Simulation summary

| Formula | Symmetry | Case | observed | Method | Computed band-gap energy [eV] |
|---|---|---|---|---|---|
| Y8MnFe4Sc3O24 | #9 | - | - | HSE | 2.91 |
| RhInSb2 | P1 | - | - | r2SCAN+rVV10 | 0.00 |
| chalcopyrite silver gallium disulfide | - | - | band gap 2.64 eV (chalcopyrite) | r²SCAN | 1.57 |
| RuV2O7 | #63 | - | - | r2SCAN+rVV10 | 0.68 |
| Th3SiPON | #160 | - | - | HSE | 0.00 |
| coesite (silicon(IV) oxide) | - | - | SiO2 (quartz, P3121): band gap 9.0 eV (approximate) | an optimally tuned hybrid | 10.01 |
| Th2MnAl3 | #194 | - | - | r²SCAN | 0.00 |
| La3Fe4Sn13 | #223 | - | - | r²SCAN | 0.00 |
| BaTi4Cu2 | #63 | - | - | r²SCAN | 0.00 |
| fluorite ceric oxide | - | - | band gap 3.25 eV (fluorite, powder, diffuse reflectance) | r²SCAN | 2.20 |
| SbAsS3 | P21/c | start: r²SCAN | SbAsS3 (amorphous): optical gap 1.93 eV (film, 298 K, indirect allowed Tauc fit, as-prepared, optical transmission) | GW (G₀W₀@r2SCAN) | 3.02 |
| Nb2VMn6 | #8 | - | - | r²SCAN | 0.00 |